{"formula": "Ag₂Cu₅(0 0 1) surface", "sg": "I4/mmm", "case": "11.9 Å film", "xc": "DFT-LDA", "calculated energy band gap [eV]": 0.00}
{"formula": "IrGaGe₂(1 1 0) surface", "sg": "Cmcm", "case": "10.7 Å film", "xc": "HSEsol", "calculated energy band gap [eV]": 0.00}
{"formula": "TaVFe", "sg": "Imma", "xc": "AM05", "calculated energy band gap [eV]": 0.00}
{"formula": "CaZnSn", "case": "(001) film, about 8 Å thick (on the ordered crystal's own axes)", "xc": "HSE", "calculated energy band gap [eV]": 0.00}
{"formula": "AcScTeO6", "sg": "P312", "case": "(11-20) surface, 5.4 Å film", "xc": "HISS", "calculated energy band gap [eV]": 4.82}
{"formula": "mu-Ta₇Ni₆", "xc": "HISS", "calculated energy band gap [eV]": 0.00}
{"formula": "Pd₃Ni₇(1 0 0) surface", "sg": "C2/m", "case": "12.7 Å film", "xc": "HSE03", "calculated energy band gap [eV]": 0.00}
{"formula": "Zr₄Ag", "sg": "I4/mmm", "xc": "HSE", "calculated energy band gap [eV]": 0.00}
{"formula": "SrAgCu", "case": "slab cut parallel to the (112̄0) plane, about 11 Å thick, with Cd for the outermost Ag", "xc": "GGA-PBEsol", "calculated energy band gap [eV]": 0.00}
{"formula": "calcium zinc oxysulfide(112̄0) surface", "sg": "P6₃mc", "case": "7.5 Å film", "xc": "HSEsol", "calculated energy band gap [eV]": 3.97, "experiment": "CaZnOS (P63mc): optical gap 4.5 eV (the peak of the host exciton's band, not its onset, at 10 K, by luminescence excitation spectroscopy, on a powder)"}
{"formula": "NiAuSn₆(101̄0) surface", "sg": "R3̄", "case": "9.2 Å film", "xc": "HSE", "calculated energy band gap [eV]": 0.00}
{"formula": "BiTe2Br4", "sg": "P-1", "case": "sheet, 1 layer", "xc": "r2SCAN+rVV10", "calculated energy band gap [eV]": 0.93}
{"formula": "BaZrWN4", "sg": "P21/m", "case": "(110) surface, 8.0 Å film", "xc": "HSE12s", "remark": "doubtful: the cells may differ in a second way, such as a distortion that only some of them made, so their differences needn't come from the stated change", "calculated energy band gap [eV]": 2.80}
{"formula": "Cs₃TaO₄", "sg": "I4̄2m", "xc": "r²SCAN", "calculated energy band gap [eV]": 3.61}
{"formula": "Ba₆GaBiSb", "sg": "P6̄", "xc": "r²SCAN", "calculated energy band gap [eV]": 0.00}
{"formula": "Ag₃Cu₂", "sg": "P4/mmm", "xc": "HISS", "calculated energy band gap [eV]": 0.00}